First-principles data

According to r²SCAN, Sn7C2Si5 (space group R3m) has a formation energy from the elements of 0.47 eV per atom.
According to PBEsol, Ba2Ag4CuGe3 (space group P-4m2) has a density of states N(E) averaged over approximately E_F ± 0.2 eV of 0.426 states/eV per atom.
According to r²SCAN+SOC, CuGa2Te4 (space group I-42m) (starting space group Fmm2) has a mean atomic volume of 29.5 A^3/atom.
According to PBEsol, Mo2Ag3Co3 (space group Amm2) (uniaxial [010] strain of -1.5%) has a longest Mo bond length in the first coordination shell of 2.860 Å and an average lateral strain of 0.559 %.
At the rSCAN level, Ga5Al3N4As4 (space group R3m) shows a density of states N(E) averaged over approximately E_F ± 0.4 eV of 0.056 states/eV per atom.
At the PBEsol level, Zr4NiPdP2 (space group Pm) shows a formation energy from the elements of -1.05 eV per atom.
According to PBEsol, zirconium titanate (ZrTiO4) (space group I4_1md) (P = 12 GPa) has a cell length a of 6.548 Å, a c-axis lattice parameter of 6.134 Å, a crystal density of 5.129 g cm⁻³, a mean NN distance of 1.938 Å, a shortest Zr–neighbor distance in the first coordination shell of 2.019 Å and a longest Zr bond length in the first coordination shell of 2.074 Å. As measured, ZrTiO4 (orthorhombic, Pbcn) at ambient pressure has a density of 5.15 g/cm³ (theoretical density from unit cell).
At the rigid-ion Morse (force field) level, Rh2O3(II)-type diiron trioxide (uniaxial [100] strain of +1%) shows a strain energy E_s of 0.871 meV per atom and an axial stress under uniaxial loading (tensile positive) of 2.972 GPa.
At the HSEsol level, C18H16S2 (space group P2_1/c) (remark: doubtful) shows a hole conductivity effective mass (directional harmonic mean) of 2.570 m₀.
At the r²SCAN level, Mn2Al (space group I4/mmm) (remark: doubtful: the reference from which the result counts may be unsound) shows a formation energy from the elements of 0.00 eV per atom.
According to MACE-MPA-0 (machine-learned potential), CaIrCoSi2 (space group F222) (F222 site ordering) has a mean atomic volume of 16.0 A^3/atom.
According to HSE06@PBE, Sr3As2O8 (space group R-3m) (cell parameters taken from Sr3Nb2O8) has a theoretical lowest direct band-gap energy E_dir of 5.514 eV.
At the HSE06 level, IrRh6In (space group P4/mmm) shows a formation energy from the elements of -0.17 eV per atom.
At the LDA level, SrAg2Te2 (space group P-3m1) shows a hole conductivity effective mass (directional harmonic mean) of 0.170 m₀.
According to MS-PBEl, TiZrCN (space group R3m) has a formation energy from the elements of -1.29 eV per atom.
According to PBE0, hexagonal gadolinium sesquioxide has a largest on-site spin moment of 6.844 μ_B.
At the PBEsol level, Zn8SeTe7 (space group Pmm2) shows a mean atomic volume of 27.1 A^3/atom.
According to PBEsol, GdMn2Si2 (space group I4/mmm) ((001) plane strained biaxially by -0.8%) has a cell length a of 3.827 Å, a c-axis lattice parameter of 10.33 Å, a crystal density of 7.098 g cm⁻³, a mean NN distance of 2.462 Å, a shortest Si–neighbor distance in the first coordination shell of 2.333 Å and a longest Si bond length in the first coordination shell of 2.494 Å. When unstrained GdMn2Si2 (I4/mmm) is measured, a = 3.948, c = 10.468 Å (powder X-ray diffraction).
At the CHGNet 0.3.0 (machine-learned potential) level, MAX-phase V2GaC shows a mean atomic volume of 12.1 A^3/atom.
At the MACE-MPA-0 (machine-learned potential) level, Pt6Mn5Fe (space group C2/m) shows a mean atomic volume of 14.9 A^3/atom.
According to PET-MAD-S 1.6 (machine-learned potential), Sn13C (space group I-4m2) (P = 2 GPa) has a mean atomic volume of 30.8 A^3/atom.
At the HISS+SOC level, Lu2AsTe (space group P-3m1) (remark: doubtful: it includes the strain energy of another functional's geometry) shows a configurational energy (P63/mmc ordering taken as zero) of 107.9 meV per atom.
At the PBEsol level, MgBeZn2Se4 (space group I-42m) shows a formation energy from the elements of -0.82 eV per atom.
According to PBEsol, Co2Al3 (space group I4/mmm) (at 1.5 GPa) has a mean atomic volume of 12.0 A^3/atom.
At the r²SCAN level, Hf4Te3Se5 (space group Pm) (cell parameters taken from Pt4Te3Se5) shows a density of states N(E) averaged over approximately E_F ± 0.4 eV of 0.167 states/eV per atom.
At the HSE06 level, Ir2SnB2 (space group I4/mmm) shows a density of states N(E) averaged over approximately E_F ± 0.2 eV of 0.216 states/eV per atom.
At the r²SCAN level, GaAlAs2 (space group P3m1) (cell parameters taken from InAlAs2) shows a mean NN distance of 2.545 Å and an average nearest-neighbor distance at the 4-coordinate Ga site of 2.554 Å.
At the PBEsol level, Zr2MgN (space group Cmcm) shows a lowest optical phonon frequency at Γ (imaginary shown as negative) of 64.22 cm^-1.
According to HSE06+BSE, C-type lutetium disilicate (remark: doubtful) has an E_b (lowest direct exciton) of 0.953 eV, a lowest optically allowed excitonic transition energy of 5.541 eV and a n_BSE(589 nm) of 1.780. As measured, Lu2Si2O7 (C2/m) has a refractive index of 1.74 (Ce-doped).
According to LDA, RuCuZn2 (space group R-3m) (remark: doubtful: it includes the strain energy of another functional's geometry) has an E − E(P4/mmm) of 125.4 meV per atom.
According to HSE06, Pd6AuCu (space group P4/mmm) (-2.4% uniaxial strain along [001]) (remark: doubtful) has a density of states N(E) averaged over approximately E_F ± 0.2 eV of 0.753 states/eV per atom.
At the r²SCAN level, Sr2UCu2S5 (space group C2/m) (shear strain of +4.5% between the [001] and [010] directions) shows a largest on-site spin moment of 2.121 μ_B, a strain energy E_s of 3.889 meV per atom and a stress in shear of 1.234 GPa.